DFT results

We ran HSE06 on CdSn3Se4 (space group P4/mmm) and found that its computed VBM–CBM gap is 0.0 eV.

We ran r2SCAN on Ta2PtPd (space group Cmmm) (+1% biaxial strain in the (001) plane) and found that its computed VBM–CBM gap is 0.0 eV.

When tetragonal GaCuBr4 (space group I-4) (lattice fixed to that of CuAlBr4) is calculated with SCAN0, the computed VBM–CBM gap is 4.3 eV.

When cubic NiMg3O4 (space group Pm-3m) (uniaxial strain ε = -1.5% along [110]) is calculated with r2SCAN, the computed VBM–CBM gap is 2.8 eV.

When SiPtO4 (space group P2/m) is calculated with r2SCAN (remark: doubtful), the computed VBM–CBM gap is 0.5 eV.

When B1 zinc oxide is calculated with DD-RSH-CAM, the computed VBM–CBM gap is 3.7 eV. Experimentally, ZnO (hexagonal) has a band gap of 3.3 eV (298 K, direct, approximate).

We ran HSE03 on orthorhombic Ta4Ti4SiGe3 (space group Amm2) (lattice fixed to that of Zr4Ta4SiGe3) and found that its computed VBM–CBM gap is 0.0 eV.

When tetragonal YNbO4 (space group I41/a) (+2.4% biaxial strain in the (001) plane) is calculated with HSE06, the computed VBM–CBM gap is 5.4 eV. In the lab, unstrained YNbO4 (monoclinic fergusonite, C2/c) shows a band gap of 4.55 eV (powder, UV-vis diffuse reflectance).

We ran DD-r2SCANH on alpha-N (space group Pa-3) (at 4.5 GPa) and found that its computed VBM–CBM gap is 12.7 eV. Measurements on N2 (Pa-3) find an optical gap of 8.5 eV (film, 6 K, VUV absorption).

We ran HSE12s on cubic AlCuScLi (space group F-43m) (lattice fixed to that of LiScAuAl) and found that its computed VBM–CBM gap is 0.0 eV.

When wurtzite AlN (space group P63mc) (+1.5% shear strain between [0001] and [1-100]) is calculated with HSE06, the computed VBM–CBM gap is 5.6 eV. As measured, unstrained AlN (wurtzite, P63mc) has a band gap of 6.28 eV (300 K).

We ran HSE06 on hexagonal ZnAgMg (space group P-6m2) and found that its computed VBM–CBM gap is 0.0 eV.

When tetragonal CrV7 (space group I4/mmm) (biaxially strained by +3% in the (001) plane) is calculated with r2SCAN-L, the computed VBM–CBM gap is 0.0 eV.

When hexagonal Ni2Si3 (space group P63/mmc) is calculated with rMS-RPBEl, the computed VBM–CBM gap is 0.0 eV.

We ran LDA+SOC on cubic CuCa3Sr (space group Pm-3m) (lattice fixed to that of SrCa3Pt) and found that its computed VBM–CBM gap is 0.0 eV.

We ran r2SCAN+D3(BJ) on monoclinic In3Se2S2 (space group C2/m) (biaxially strained by -1.5% in the (001) plane) and found that its computed VBM–CBM gap is 0.0 eV.

We ran HSE06 on monoclinic barium aluminate (BaAl2O4) (space group C2) (under uniaxial strain of -3.6% in the [001] direction, other dimensions fixed) and found that its computed VBM–CBM gap is 6.1 eV. In the lab, BaAl2O4 (P63) shows an optical gap of 6.5 eV (roughly, at 10 K, by ultraviolet excitation spectroscopy, on a powder).

We ran QSGW on orthorhombic LiGeNO (space group Pmmn) and found that its computed VBM–CBM gap is 4.4 eV.

When trigonal NiRu3Mo2 (space group P3m1) ([11-20], [1-100] shear strain component = +1.5%) is calculated with OFR2, the computed VBM–CBM gap is 0.0 eV.

We ran HSE03 on SnGeTi2O6 (space group Pm) and found that its computed VBM–CBM gap is 3.1 eV.

We ran BEEF-vdW on K2Bi2O2SSe (space group P4mm) and found that its computed VBM–CBM gap is 0.6 eV.

We ran HSE06 on cubic CuTi3 (space group Fm-3m) and found that its computed VBM–CBM gap is 0.0 eV.

We ran HSE06 on tetragonal NbZr2YO8 (space group I-4) (lattice fixed to that of LaZr2NbO8) and found that its computed VBM–CBM gap is 4.9 eV.

We ran PBEsol+SOC on rhombohedral Ti2FeLiO6 (space group R3) (remark: not the ground state) and found that its computed VBM–CBM gap is 0.7 eV.

We ran DD-RSH-CAM+SOC on Sr4CdHgAs4 (space group Cm) (-0.5% biaxial strain in the (001) plane) and found that its computed VBM–CBM gap is 0.9 eV.

When orthorhombic GeSiO4 (space group Cmmm) ((001) in-plane biaxial strain of +2%, no out-of-plane cell relaxation) is calculated with HSE06, the computed VBM–CBM gap is 4.8 eV.

When monoclinic MgAu2SiSe2Te2 (space group C2) is calculated with B3LYP, the computed VBM–CBM gap is 2.5 eV.

When ZnSiN2 (space group R-3m) (+1.5% uniaxial strain along [0001]) is calculated with DD-r2SCANH, the computed VBM–CBM gap is 4.0 eV.

When rhombohedral AlMgScO4 (space group R3m) is calculated with HSE12s, the computed VBM–CBM gap is 6.5 eV.

When triclinic GaTlCl5F (space group P1) is calculated with DD-RSH-CAM, the computed VBM–CBM gap is 3.1 eV.

We ran HSE06 on monoclinic Zn3SrBa2O6 (space group C2) and found that its computed VBM–CBM gap is 3.9 eV.

When BaIrBr6 (space group R-3m) is calculated with SCAN, the computed VBM–CBM gap is 0.0 eV.